First-principles data

Compound & Symmetry & System & Theory & Remark & Result & expt. \\
\hline
zinc blende gallium nitride & - & - & PBE+D2 & doubtful: it includes the strain energy of another functional's geometry & enthalpy of formation -0.6 eV/atom & GaN (P63mc): formation enthalpy = -100 kJ/mol \\
SbFeO$_{3}$ & R3m, no. 160 & V$_{\mathrm{Sb}}^{0}$, periodic cell with 30 atoms & DFT (LDA) & - & total magnetic moment per cell 1 Bohr magnetons; maximum atom-resolved spin moment 3.841 Bohr magnetons & - \\
diiron arsenide & P4/nmm, no. 129 & - & SevenNet-l3i5 (machine-learned potential) & - & enthalpy of formation -0.1 eV/atom & - \\
ordered CdS$_{0.75}$Se$_{0.25}$ & P3m1, no. 156 & (11$\bar{2}$0) face, 4.2 Å thick film & DFT-PBE & - & conduction band minimum below the vacuum level 3.8 eV & - \\
BiSbS$_{3}$ & - & 2D slab & DFT-PBEsol & - & computed widest gap in the density of states around E$_{F}$ 0.732 eV; computed energy gap between occupied and unoccupied states 0.732 eV & - \\
tetragonal PbTiO3 & P4mm & neutral O vacancy (next to 2 Ti), 30-atom cell, from the pure elements & SevenNet-0 (machine-learned potential) & doubtful: it relaxed to a cell whose proportions differ from the given one's by over 8% & defect formation enthalpy ΔH$_{f}$ 4.9 eV & - \\
3R-MoSSe & R3m & sheet, 4 layers & PBE+D3(BJ) & doubtful & work function φ 5.7 eV & - \\
rock salt tin monophosphide & Fm$\bar{3}$m, no. 225 & (0 0 1) face, 5.6 Å thick film & DFT-PBE & - & work function φ 4.6 eV & - \\
Ba$_{4}$Zr$_{2}$SnPbO$_{12}$ & I4/mmm, no. 139 & - & vdW-DF-C09 & - & computed energy gap 0.7 eV & - \\
Cd2HgZn3Te6 & P3m1 & neutral Cd vacancy (site 2 of 2), 36-atom cell & DFT-PBEsol & - & computed widest gap in the density of states around E$_{F}$ 0.296 eV; computed energy gap between occupied and unoccupied states 0.000 eV & - \\
CdHg2S3 & P3m1 & - & hybrid DFT (HSE06) & - & computed E$_{g}$^dir 0.614 eV & - \\
manganese selenide & R$\bar{3}$m, no. 166 & Sb$_{\mathrm{Se}}$, site fraction 1/14 & rSCAN & doubtful: it includes the strain energy of another functional's geometry & ΔE$_{sub}$ 2.9 eV & - \\
ordered Zn$_{0.25}$Cd$_{0.75}$Te & P$\bar{4}$3m, no. 215 & - & PET-MAD-S 1.6 (machine-learned potential) & - & volume 33 Å3/atom & - \\
Ga$_{2}$AlAs$_{3}$ & Cm, no. 8 & Sn$_{\mathrm{Ga}}$, site fraction 1/10 & PBE+D3(BJ) & doubtful: it includes the strain energy of another functional's geometry & ΔE$_{sub}$ 1.4 eV & - \\
LiSbS$_{3}$ & R3c, no. 161 & - & DFT-PBEsol & - & computed widest gap in the density of states around E$_{F}$ 0.517 eV; computed energy gap between occupied and unoccupied states 0.517 eV & - \\
Ta$_{2}$TiC$_{3}$ & I4/mmm, no. 139 & Zr$_{\mathrm{Ti}}$, site fraction 1/5 & DFT-PBEsol & - & lattice constant a 3.128 Å; c-axis length 13.27 Å; mean dopant–neighbour distance over the 6 closest atoms 2.264 Å; relative change in volume per atom 1.491 % & - \\
zirconium dioxide & - & thin (100)-oriented layer, thickness ≈ 10 Å, Se substituted for the outermost O & DFT-PBEsol & - & IP 5.7 eV & - \\
tetragonal LaC2 & I4/mmm & (110) surface, 11.2 Å film & DFT-PBE & - & surface energy γ 0.5 J/m^2 & - \\
ordered Ge$_{0.5}$Si$_{0.5}$S$_{2}$ & I$\bar{4}$, no. 82 & Ga$_{\mathrm{Si}}$, site fraction 1/5 & DFT-PBE & - & lattice constant a 5.682 Å; c-axis length 9.078 Å; mean dopant–neighbour distance over the 4 closest atoms 2.315 Å; relative change in volume per atom 0.336 % & - \\
Ga$_{2}$PN & P$\bar{4}$m2, no. 115 & - & hybrid DFT (HSE06) & - & computed energy gap 0.3 eV & - \\
C15 Laves phase BaPd$_{2}$ & - & Ag$_{\mathrm{Pd}}$, site fraction 1/16 & DFT-PBEsol & doubtful & density of states within about 0.4 eV of the Fermi energy 0.335 states/eV per atom & - \\
MoReS$_{2}$Te$_{2}$ & Imm2, no. 44 & - & DFT (r2SCAN) & - & density of states within about 0.4 eV of the Fermi energy 0.406 states/eV per atom & - \\
TaWMoSi$_{6}$ & Cm, no. 8 & - & SCAN & - & density of states within about 0.4 eV of the Fermi energy 0.216 states/eV per atom & - \\
zinc silicate & Pbam, no. 55 & (0 1 0) face, 9.4 Å thick film & r²SCAN+D3(BJ) & - & conduction band minimum below the vacuum level 3.1 eV & - \\